ordered PbS0.25Te0.75 (R-3m) / SCAN / formation energy -0.45 eV per atom
Cu8Ru (I4/mmm) / MACE-MPA-0 (machine-learned potential) / bulk modulus K 145 GPa
ordered Mg0.5Zn0.5Te (I-42d), (110) biaxial strain, ε = +1% / PBEsol (remark: without LO-TO splitting) / highest-frequency Γ mode without LO–TO splitting 253 cm^-1
CuNTi3 (P63/mmc), in the unit cell of Ti3AuN / HSE06 / calculated bandgap energy 0.00 eV
AgGa4InS2Se4Te2 (P2) / mTASK / calculated bandgap energy 1.58 eV
w-aluminium nitride, (10-10) biaxial strain, ε = -1.2% / r2SCAN / lowest optical-branch frequency at the BZ center (negative for an imaginary mode) 249.4 cm^-1 / average κ_L at room temperature 370.9 W m⁻¹ K⁻¹ / lattice thermal conductivity perpendicular to the c axis at room temperature 382.7 W m⁻¹ K⁻¹ / lattice thermal conductivity parallel to c (300 K) 347.5 W m⁻¹ K⁻¹ / isotropic average of the lattice thermal conductivity tensor at room temperature in the absence of isotopic disorder 371.4 W m⁻¹ K⁻¹ [observed: unstrained AlN (P63mc): thermal conductivity 285 W/(m K) (295 K), thermal conductivity 285 W/(m K) (300 K); unstrained AlN (wurtzite, P63mc): thermal conductivity 2.85 W/(cm K) (300 K, highest measured value)]
Ca2O10SiSnTi2 (C2), (010) biaxial strain, ε = +0.75% / PBEsol (remark: without LO-TO splitting) / highest-frequency Γ mode without LO–TO splitting 906 cm^-1
SSeTe4Zn6 (I222), (010) biaxial strain, ε = -0.8% / r2SCAN / V/N 23.4 Å³/atom
Fe4Hf3Ni2Ti3 (I4/mmm) / AM05 / V/N 13.8 Å³/atom
Al2In2SeTe3 (P3m1) / rVV10 (remark: without LO-TO splitting) / highest-frequency Γ mode without LO–TO splitting 344 cm^-1
In2TaTi (P4/mmm) / HISS (remark: doubtful) / mean Fermi speed 6.188 10⁵ m/s
ReTi2V9 (Cmmm) / OFR2 / near-Fermi-level density of states (DOS, window half-width ≈ 0.4 eV) 1.452 states/eV per atom
NiRu5 (P4/mmm) / PBEsol / lowest optical-branch frequency at the BZ center (negative for an imaginary mode) 109.8 cm^-1
HfN6Ta2Zr3 (P-6m2) / PBEsol / near-Fermi-level density of states (DOS, window half-width ≈ 0.4 eV) 0.356 states/eV per atom / Voigt–Reuss–Hill shear modulus 163.9 GPa / Young's modulus (Voigt–Reuss–Hill average) 415.0 GPa / elastic tensor component C11 542.5 GPa / elastic tensor component C12 162.8 GPa / elastic tensor component C13 173.8 GPa
RuTi3 (Cmcm) / PET-MAD-S 1.6 (machine-learned potential) / lowest optical-branch frequency at the BZ center (negative for an imaginary mode) 161.3 cm^-1
HgPb5Te6 (C2/m) / GFN1-xTB (tight binding) (remark: without LO-TO splitting) / highest-frequency Γ mode without LO–TO splitting 157 cm^-1
Y3Ag4InS8 (C2/m) / PBEsol (remark: without LO-TO splitting) / highest-frequency Γ mode without LO–TO splitting 373 cm^-1
MoNb3W2 (P2/m), uniaxial [001] strain of +0.75% / r2SCAN (remark: without LO-TO splitting) / highest-frequency Γ mode without LO–TO splitting 243 cm^-1
Ag2InZr (P2/m) / r2SCAN (remark: doubtful) / near-Fermi-level density of states (DOS, window half-width ≈ 0.2 eV) 0.428 states/eV per atom / mean Fermi speed 5.694 10⁵ m/s / Voigt–Reuss–Hill shear modulus 26.18 GPa / Young's modulus (Voigt–Reuss–Hill average) 71.82 GPa / directionally averaged bare plasma frequency 4.823 eV / (ρλ)_avg over directions 15.07 10⁻¹⁶ Ω m²
Al5As4Bi3In2 (R3m) / PET-MAD-S 1.6 (machine-learned potential) / V/N 28.2 Å³/atom
Al3Ga5N7Sb (P3m1) / r2SCAN / V/N 13.1 Å³/atom
As2Ga2InP (Cm) / PET-OMAD-S (machine-learned potential) (remark: without LO-TO splitting) / highest-frequency Γ mode without LO–TO splitting 343 cm^-1
Pb3PtSeTe3 (R3m) / GFN1-xTB (tight binding) (remark: doubtful: it relaxed to a cell whose proportions differ from the given one's by over 8%) / elastic tensor component C11 108.5 GPa / elastic tensor component C12 106.3 GPa / elastic tensor component C13 88.69 GPa / elastic tensor component C33 121.3 GPa / elastic tensor component C44 -13.87 GPa
2H delafossite silver aluminium oxide, biaxially strained by +1.5% in the (11-20) plane, cell otherwise fixed / PBEsol (remark: without LO-TO splitting) / highest-frequency Γ mode without LO–TO splitting 755 cm^-1 [observed: unstrained AgAlO2 (3-layer polytype, R-3m): highest zone-centre phonon 711 cm⁻¹ (powder, Raman)]